First-principles data

compound & symmetry & case & method & result & measured \\
\hline
monoclinic MgVI4 & P2/m & - & r2SCAN+D3(BJ) & a 6.814 Å; unit-cell parameter b 4.118 Å; lattice parameter c 7.112 Å; calculated density 4.851 g/cm³; average nearest-neighbor distance 2.864 Å; mean bond length at the I site for 3-fold coordination 2.882 Å & - \\
triclinic GaPOS3 & P1 & -1.2% uniaxial strain along [001] & DFT-r2SCAN & a 5.248 Å; unit-cell parameter b 5.621 Å; lattice parameter c 5.611 Å; calculated density 2.816 g/cm³; average nearest-neighbor distance 1.855 Å; minimum distance from S to its nearest neighbors 2.041 Å & - \\
tetragonal CoNi3Ga4Ge4 & I-42m & -1.2% uniaxial strain along [110] & DFT-r2SCAN & a 5.601 Å; lattice parameter c 10.91 Å; calculated density 7.805 g/cm³; average nearest-neighbor distance 2.452 Å; minimum distance from Ni to its nearest neighbors 2.444 Å; maximum first-shell bond length around nickel 2.801 Å & - \\
rhombohedral ordered Sr0.5Ca0.5S & R-3m & - & DFT-r2SCAN & a 4.154 Å; lattice parameter c 20.37 Å; calculated density 3.139 g/cm³; average nearest-neighbor distance 2.913 Å; minimum distance from S to its nearest neighbors 2.888 Å; maximum first-shell bond length around sulfur 2.991 Å & - \\
magnesium metasilicate post-perovskite & - & - & DFT-r2SCAN & a 2.685 Å; unit-cell parameter b 9.093 Å; lattice parameter c 6.656 Å; calculated density 4.104 g/cm³; average nearest-neighbor distance 1.844 Å; minimum distance from Si to its nearest neighbors 1.791 Å & MgSiO3 (enstatite, Pbca): density 3190 kg/m³ \\
1T-niobium diselenide & P-3m1 & at 2 GPa & rVV10 & a 3.492 Å; lattice parameter c 6.176 Å; calculated density 6.386 g/cm³; average nearest-neighbor distance 2.630 Å; minimum distance from Nb to its nearest neighbors 2.630 Å; maximum first-shell bond length around niobium 2.630 Å & NbSe2 (1T, P-3m1) at ambient pressure: a = 3.53, c = 6.29 Å; NbSe2 (2H, P63/mmc) at ambient pressure: density 6.3 g/cm³ \\
rhombohedral ordered Ga0.75Al0.25P0.25As0.75 & R3m & at 2 GPa & DFT-HSE06 & a 3.947 Å; lattice parameter c 38.69 Å; calculated density 4.695 g/cm³; average nearest-neighbor distance 2.402 Å; minimum distance from As to its nearest neighbors 2.423 Å; maximum first-shell bond length around arsenic 2.441 Å & - \\
cubic ScCu4Sn & F-43m & - & DFT-r2SCAN & a 7.042 Å; calculated density 7.948 g/cm³; average nearest-neighbor distance 2.626 Å; mean bond length at the Cu site for 6-fold coordination 2.490 Å & - \\
bismuthinite (Bi2S3) & Pnma & - & r2SCAN+D3(BJ) & a 11.36 Å; unit-cell parameter b 3.982 Å; lattice parameter c 11.07 Å; calculated density 6.820 g/cm³; average nearest-neighbor distance 2.653 Å; minimum distance from S to its nearest neighbors 2.607 Å & a = 11.345, b = 3.994, c = 11.193 Å (diffraction, on the paper's own axes), density 7 g/cm³ \\
weberite-type La3TaO7 & - & - & DFT-r2SCAN & a 11.20 Å; unit-cell parameter b 7.579 Å; lattice parameter c 7.778 Å; calculated density 7.140 g/cm³; average nearest-neighbor distance 2.160 Å; minimum distance from Ta to its nearest neighbors 1.992 Å & - \\
ThSF2 & Pmmn & - & DFT-HSE06 & a 4.102 Å; unit-cell parameter b 5.245 Å; lattice parameter c 6.005 Å; calculated density 7.764 g/cm³; average nearest-neighbor distance 2.550 Å & - \\
Sc3AlN4 & Pm-3m & - & DFT-r2SCAN & a 4.421 Å; calculated density 4.186 g/cm³; average nearest-neighbor distance 2.211 Å; minimum distance from Sc to its nearest neighbors 2.211 Å; maximum first-shell bond length around scandium 2.211 Å & - \\
Cu2CdHfSe2Te2 & Fmm2 & - & DFT-r2SCAN & a 8.518 Å; unit-cell parameter b 8.576 Å; lattice parameter c 11.86 Å; calculated density 6.372 g/cm³; average nearest-neighbor distance 2.526 Å; minimum distance from Hf to its nearest neighbors 2.536 Å & - \\
ScInN2 & C2/m & - & DFT-PBEsol & a 10.69 Å; unit-cell parameter b 3.233 Å; lattice parameter c 5.567 Å; calculated density 6.566 g/cm³; average nearest-neighbor distance 2.252 Å; angle between the a and c axes of the conventional cell 99.21 deg & - \\
SnGe3C2 & P3m1 & +0.8% biaxial strain in the (0001) plane & DFT-r2SCAN & a 3.638 Å; lattice parameter c 9.004 Å; calculated density 5.801 g/cm³; average nearest-neighbor distance 2.056 Å; minimum distance from Sn to its nearest neighbors 2.227 Å; maximum first-shell bond length around tin 2.227 Å & - \\
rhombohedral RbZn2BO3Cl2 & R32 & - & DFT-HSE06 & a 4.978 Å; lattice parameter c 27.80 Å; calculated density 2.888 g/cm³; average nearest-neighbor distance 1.918 Å; mean bond length at the Zn site for 3-fold coordination 1.958 Å & a = 4.961, c = 27.221 Å (single crystal, 293 K, single-crystal X-ray diffraction) \\